First-principles data

compound  space group  method  result  lab value
AlIr2TaCa  I-4m2, #119  WC  density of states within about 0.2 eV of the Fermi level 0.655 states/eV per atom  -
WC-type molybdenum mononitride  P-6m2, #187  DFT-PBEsol  volume 10 Å³ per atom  MoN (P63mc): volume = 10.01 Å³/atom (diffraction)
Li2KSb  Fm-3m, #225  HSE03  calculated smallest direct gap 2.253 eV  -
ZnCuCdAu  F-43m, #216  MS2  volume 15 Å³ per atom  -